Calculated properties

## Hf3Co (Cmcm), neutral Hf vacancy (V_Hf) (15-fold site), 24 atoms/cell
hybrid DFT (HSE06) results
density of states within about 0.4 eV of the Fermi level: 0.786 states/eV per atom

## CsCl-type CsH (Pm-3m), (110) surface, 13.1 Å film
r2SCAN+D3(BJ) results
remark: doubtful: it includes the strain energy of another functional's geometry
surface energy: 0.26 J/m2

## CaPdIn2, (001) thin film, ca. 8 Å thick, outermost indium exchanged for aluminum
DFT (r2SCAN) results
remark: doubtful
density of states within about 0.2 eV of the Fermi level: 0.503 states/eV per atom

## ordered Mg1.5Zn1.5La (R3m), (11-20) surface plane, t_film = 5.0 Å
DFT (r2SCAN) results
remark: doubtful
density of states within about 0.2 eV of the Fermi level: 0.684 states/eV per atom

## Cu2ZrS3 (P21/m), two-dimensional crystal, 2 monolayers
HSE06+D3 results
remark: doubtful: the cells may differ in a second way, such as a distortion that only some of them made, so their differences needn't come from the stated change
calculated band gap: 1.46 eV

## CdZn2S3 (P31m), (10-10) surface plane, t_film = 17.5 Å
r2SCAN+D3(BJ)-ATM results
calculated band gap: 2.46 eV

## ordered Zr0.5Ti0.5O2 (P-421m), (100) surface plane, t_film = 4.7 Å
DFT (LDA) results
calculated band gap: 3.57 eV
experimental value: bulk Zr0.5Ti0.5O2 (alloy, Pbcn): band gap 3.65 eV (diffuse reflectance at room temperature)

## K4AgAuP2 (C2/m), neutral K vacancy, 32-atom cell, from the pure elements
SevenNet-0 (machine-learned potential) results
formation energy: 0.58 eV